MACE-MPA-0 (machine-learned potential) run on orthorhombic Ba2Mg2SiGe (space group Pmc2_1, no. 26) finished: compression modulus = 35 GPa
PBEsol+D3 run on tetragonal Cs2SrPbBi2 (space group P-4m2, no. 115) finished: enthalpy of formation = -0.53 eV/atom
vdW-DF-C09 run on hexagonal MoN (space group P6_3/mmc, no. 194) finished: mean density of states in a window of roughly ±0.2 eV centred on EF = 0.390 states/eV per atom
PET-OMat-S (machine-learned potential) run on hexagonal Ag2B (space group P6_3/mmc, no. 194) finished: lowest zone-centre optic mode frequency (negative when imaginary) = 52.05 cm-1
r2SCAN+D3(BJ)+SOC run on trigonal HgCd2SSe2 (space group P3m1, no. 156) finished: calculated bandgap energy = 0.27 eV
HSE06 run on orthorhombic Hf2SiN (space group Immm, no. 71) finished: calculated bandgap energy = 0.00 eV
r2SCAN+D4 run on hexagonal CsH (space group P6_3/mmc, no. 194) finished: atomic volume = 30.4 Å^3/atom [experiment: CsH (Fm-3m): volume 32.40 Å³/atom (diffraction)]
r2SCAN run on tetragonal CaAl2Se4 (space group I422, no. 97) finished: enthalpy of formation = -1.38 eV/atom
WC run on rhombohedral NaLaTe2 (space group R3m, no. 160) finished: conduction-band effective mass = 0.59 mₑ
r2SCAN run on orthorhombic Ca2CuSi (space group Amm2, no. 38) finished: resistivity ρ at 300 K = 28.8 μΩ cm
PET-OMAD-S (machine-learned potential) run on tetragonal Ga2Te5 (space group I4/m, no. 87), -2.4% strain applied along the [001] axis finished: E_strained − E_unstrained = 3.409 meV per atom, uniaxial stress σ (positive in tension) = -1.528 GPa
PBEsol run on tetragonal Zr2HfIn3 (space group P4/mmm, no. 123) finished: mean density of states in a window of roughly ±0.2 eV centred on EF = 0.640 states/eV per atom, G_VRH = 56.24 GPa, VRH-averaged elastic modulus E = 143.3 GPa, elastic tensor component C11 = 181.7 GPa, elastic tensor component C12 = 54.55 GPa, elastic tensor component C13 = 80.14 GPa
PBEsol run on monoclinic Ca4H6BrCl (space group C2/m, no. 12) (remark: doubtful: it relaxed to a cell whose proportions differ from the given one's by over 8%) finished: total (electronic + ionic) dielectric constant = 13.8
HSE06 run on tetragonal BaSrCa2P2O (space group I4mm, no. 107) (remark: without LO-TO splitting) finished: highest optical phonon frequency at Γ = 380 cm-1
PBEsol run on CaPdGa2Si (space group I4mm) finished: enthalpy of formation = -0.62 eV/atom
PBEsol run on orthorhombic TaVGa2 (space group Amm2, no. 38) finished: lowest zone-centre optic mode frequency (negative when imaginary) = 67.72 cm-1